| crystal | symmetry | case | experiment | functional | remark | average volume per atom [Å3/atom] |
|---|---|---|---|---|---|---|
| Ge4 Nb1 Ni4 W3 | Pm | (001) biaxial strain, ε = +1.5% | - | HSE06 | - | 13.7 |
| ordered In0.5Al0.5Se | C2/c | - | - | PBEsol | - | 24.9 |
| Ir3 Te4 | R-3m | (11-20) biaxial strain, ε = -1.6% | - | PBEsol | - | 22.3 |
| Hg1 In1 Pd1 Pt1 | Pmmm | under an applied pressure of 4 GPa | - | PBEsol | - | 16.8 |
| AuMnO2 | R-3m | - | - | mBEEF | - | 12.5 |
| MnFe | Cmmm | -2.4% biaxial strain in the (010) plane | - | r2SCAN | doubtful: it relaxed to a cell whose proportions differ from the given one's by over 8% | 12.9 |
| AgInSn | F-43m | - | - | HSE06 | - | 26.0 |
| Ir1 Ta1 | Pm-3m | - | Ir1 Ta1 (Pmma): volume = 15.47 Å³/atom (diffraction) | PBEsol | - | 16.0 |
| EuAg4Sn | F-43m | - | - | PBEsol | - | 20.2 |
| Mg3 Mo1 N4 | Pmn21 | (010) biaxial strain, ε = +1.5% | - | SevenNet-0 (machine-learned potential) | - | 13.3 |
| Zr3PbC | Cmcm | +1.6% biaxial strain in the (010) plane | - | PET-OMat-S (machine-learned potential) | - | 19.8 |
| Cr2 Ge2 Nb1 Zr1 | P4mm | - | - | PET-OMat-S (machine-learned potential) | - | 15.7 |
| Al1 Fe3 | Fm-3m | - | - | LDA | doubtful | 10.6 |
| Al4 In2 N3 P3 | P3m1 | - | - | r2SCAN | - | 16.7 |
| Ni3 Te4 | C2/m | - | - | r2SCAN | - | 20.3 |
| As2 Cs1 Ge2 K1 | P3m1 | - | - | LAK | - | 30.6 |
| Fe1 Ir3 | Pm-3m | +0.75% strain applied along the [110] axis | - | PET-OMat-S (machine-learned potential) | - | 14.0 |
| Mo3 Ti4 | Cm | under an applied pressure of 10 GPa | - | r2SCAN | - | 15.3 |
| Fe4Al3 | I4/mmm | - | - | r2SCAN | - | 12.7 |
| C30H18 | P21/c | under an applied pressure of 6 GPa | C30H18 (P21/c) at ambient pressure: volume = 9.30 Å³/atom (100 K, diffraction) | rVV10 | doubtful: the cell isn't fully relaxed | 7.6 |
| Ag3 La4 Pd1 | Pmm2 | (001) biaxial strain, ε = +0.75% | - | PBEsol | - | 26.8 |
| S3 V1 | P-1 | - | - | rVV10 | - | 18.3 |
| Cr6 Fe7 | R-3m | - | - | PET-OMat-S (machine-learned potential) | - | 11.3 |
| Cu5 Ni1 Rh4 | P3m1 | (0001) biaxial strain, ε = -1% | - | r2SCAN | - | 12.4 |
| SrPtTeO6 | P312 | - | - | SevenNet-l3i5 (machine-learned potential) | - | 14.7 |
| CrCo3Sb4 | P-3m1 | spins parallel | - | PBEsol | - | 17.0 |
| 1T'-TaTe2 | C2/m | at 3 GPa | TaTe2 (C2/m) at ambient pressure: volume = 26.32 Å³/atom (diffraction) | r2SCAN+D3(BJ) | - | 24.9 |
| Ag1 Al1 Cd2 Te4 | I-42m | - | - | PBEsol | - | 32.0 |
| Hg1 Mg2 Se5 Zn2 | I-4m2 | - | - | PET-OMat-S+D3(BJ) (machine-learned potential) | - | 25.2 |
| Ir2 Pu1 Si2 | P4/nmm | +1.5% strain applied along the [110] axis | - | r2SCAN | not the ground state | 16.9 |
| Bi2 O2 Se3 Sr2 | C2/m | (001) biaxial strain, ε = +1.5% | unstrained Bi2 O2 Se3 Sr2 (P21/c): volume = 24.33 Å³/atom (295 K, diffraction) | r2SCAN | - | 25.3 |
| BaPbTa2O6 | P4/mmm | -2% biaxial strain in the (001) plane | - | PBEsol | - | 13.0 |